{"formula": "PdZn", "sg": "Pmmn, No. 59", "measured": "PdZn (P4/mmm): volume = 14.06 Å³/atom (diffraction)", "xc": "DFT-PBEsol", "atomic volume [Å3/atom]": 14.0}
{"formula": "ScIrCoGe", "sg": "F-43m", "xc": "DFT-PBEsol", "atomic volume [Å3/atom]": 14.0}
{"formula": "B33 CuZr", "xc": "PET-MAD-S 1.6 (machine-learned potential)", "atomic volume [Å3/atom]": 17.5}
{"formula": "CdZnO2", "sg": "P3m1, No. 156", "case": "uniaxial strain ∥ [1-100]: +1%", "xc": "PBEsol+D3", "atomic volume [Å3/atom]": 13.8}
{"formula": "HfS3", "sg": "P21/m, No. 11", "case": "uniaxial strain ∥ [010]: +0.5%", "xc": "PET-MAD-S 1.6+D3(BJ) (machine-learned potential)", "atomic volume [Å3/atom]": 20.4}
{"formula": "Ta2Ti3C2N3", "sg": "P3m1", "xc": "DFT-PBEsol", "atomic volume [Å3/atom]": 10.3}
{"formula": "Ta4Ru2NiAl9", "sg": "P4mm, No. 99", "xc": "r2SCAN+SOC", "atomic volume [Å3/atom]": 15.1}
{"formula": "Zr2Ta2C3", "sg": "C2/m, No. 12", "xc": "r2SCAN+rVV10", "atomic volume [Å3/atom]": 13.4}